Calculated properties

orthorhombic Mg2SbAs3 (No. 36), at 0.5 gigapascals
functional: HSE06 hybrid DFT
atomic volume: 27 Å^3/atom

CsKSF6 (P312)
functional: PBEsol+D3(BJ)
formation energy per atom: -2.2 eV atom⁻¹

orthorhombic UFeS3 (No. 63), [001] axis strained by +2.4%, remaining dimensions unchanged
functional: DFT-LDA
total magnetic moment per atom: 0.4 μB per atom

rhombohedral ZnSiO3 (No. 155), -1.5% (0001) biaxial strain, out-of-plane dimension fixed
functional: DFT (PBEsol)
electron effective mass m*: 0.33 m_e

monoclinic Gd2O3 (No. 12)
functional: HSE06 hybrid DFT
computed E_gap: 5.1 eV
lab value: optical gap 5.1 eV (roughly, at an unstated temperature, by electron energy-loss spectroscopy, on a thinned polycrystal)

orthorhombic Ti3VN2 (No. 74)
functional: r2SCAN meta-GGA
DOS within ~0.4 eV of E_F: 0.565 states/eV per atom

monoclinic C4H3N3 (No. 7), +4.5% uniaxial strain parallel to [001]
functional: DFT-LDA
atomic volume: 10 Å^3/atom
lab value: unstrained C4H3N3 (Pc): volume 10.74 Å³/atom (158 K, diffraction)

monoclinic Y2FeC2 (No. 12), treated as non-magnetic
functional: r2SCAN meta-GGA
remark: doubtful: it includes the strain energy of another functional's geometry
energy difference E − E(FM start): 198.1 meV per Fe atom